Ti3RhCo4Ir4 in P2/m was studied in HSE12s (remark: doubtful: the cell isn't fully relaxed), where its calculated energy gap equals 0.00 eV.
Within WC, the Pb5Se4Te (110) surface in I4/mmm (12.4-Å-thick slab) (remark: doubtful: it includes the strain energy of another functional's geometry) is found to have a surface energy σ of 0.16 J/m².
Within r2SCAN, Mg2RuIrZn2 in Pm is found to have an a-axis length of 3.004 Å, a cell parameter along the b axis of 4.328 Å, a cell length c of 6.943 Å, a D_calc of 8.904 g/cc, a mean nearest-neighbour (NN) spacing of 2.663 Å and an avg. distance from Mg to its 12 NNs of 2.767 Å.
A neutral N vacancy in Ga3NAs2 in Pmm2 (24-atom cell, from the pure elements) was studied in LDA (remark: doubtful: it includes the strain energy of another functional's geometry), where its ΔEf equals 1.69 eV.
Within HSE06, the neutral As vacancy in Ca2Cu2AsSb in P-6m2 (24-atom supercell, referenced to the pure elements) (remark: doubtful: it includes the strain energy of another functional's geometry) is found to have a ΔEf of 4.00 eV.
Within r2SCAN, the Mg8Ga (001) surface in I4/mmm (6.6-Å-thick slab) is found to have a mean nearest-neighbour (NN) spacing of 2.991 Å, a vertical distance between the film's topmost and bottommost nuclei of 4.377 Å and a closest atom–atom distance of 2.812 Å.
Within r2SCAN, Cl incorporated on the Se sublattice (next to 4 Hg) in Hg2ZnSe3 in P3m1 (1/12 substitution) is found to have an a-axis length of 4.245 Å, a cell length c of 10.63 Å, a ⟨d⟩ from the doped site to its 4 NNs of 2.909 Å and a relative change in mean atomic volume of 1.777 %.
Within HSE12s, Cd incorporated on the Pd sublattice (site 3 of 5) in MnPd14Au in P4/mmm (1/28 substitution) is found to have a density of states N(E) averaged over approximately EF ± 0.4 eV of 0.447 states/eV per atom, a spin polarisation near the Fermi level of -57.98 % and a maximum site-projected spin moment of 4.580 μB.
Within HSE06, the MnNi2Zn (110) surface in Fm-3m (8.0-Å-thick slab) (remark: doubtful: it includes the strain energy of another functional's geometry) is found to have a surface energy σ of 1.78 J/m².
Within PBEsol, the β-WB (100) surface (7.9-Å-thick slab) is found to have a surface energy σ of 4.06 J/m².
Hf3IrAu2Al3 in P-62m was studied in r2SCAN, where its calculated energy gap equals 0.00 eV.
LaIr2GeP in P4/nmm was studied in PET-OMat-S (machine-learned potential), where its arithmetic mean of the Voigt and Reuss shear moduli equals 65.68 GPa, its polycrystalline Young's modulus (Hill) equals 173.6 GPa, its C11 equals 213.2 GPa, its C12 equals 134.5 GPa, its C13 equals 128.4 GPa and its C33 equals 257.2 GPa.
Within r2SCAN+SOC, Ta incorporated on the W sublattice in Ti3W3Al2 in R32 (1/12 substitution) is found to have a density of states N(E) averaged over approximately EF ± 0.4 eV of 0.982 states/eV per atom.
A (010) film of Sc3Sb2Te (about 12 Å thick ({110} on the underlying cubic axes), with Bi for the outermost Sb) was studied in optB88-vdW, where its density of states N(E) averaged over approximately EF ± 0.2 eV equals 0.703 states/eV per atom.
As measured, ZrSe2 (P-3m1) has an ionisation energy of 6.12 eV (single crystal, (001) face, photoemission). Within LDA, a nanosheet of ZrSe2 in P-6m2 (1L) is found to have an ionization potential (IP) of 6.51 eV.
the NbRh2Al (110) surface in P4/mmm (4.1-Å-thick slab) was studied in r2SCAN, where its density of states N(E) averaged over approximately EF ± 0.2 eV equals 0.928 states/eV per atom.